Within rev-vdW-DF2, CaSrBr2Cl2 (R3m, #160) is found to have an electron band mass of 0.33 m_0.

Within PBEsol, a S atom occupying a N lattice site (S_N) (site 4 of 4) in α-Si3N4 (P31c, #159) (1 in 16) (remark: doubtful: the moment doesn't fit the electron count, so bands are partly filled on this k-mesh) is found to have a theoretical widest gap in the density of states around EF of 3.927 eV and a theoretical energy separation between the highest filled and lowest empty states of 0.000 eV. As measured, undoped Si3N4 (P31c) has an optical gap of 5.6 eV (powder, diffuse reflectance edge).

Within MACE-MPA-0 (machine-learned potential), Ga5P4As (R3m) is found to have a bulk modulus of 79 GPa.

Within PBE+D3(BJ), TiZrSn2S8 (P2/m, #10) is found to have a density ρ of 4.115 g/cm^3, an avg. NN distance rNN of 2.512 Å, a lattice parameter a of 6.316 Å, a unit-cell edge length b of 3.583 Å, a lattice parameter c of 11.29 Å and a cell angle beta (conventional cell) of 91.59 °.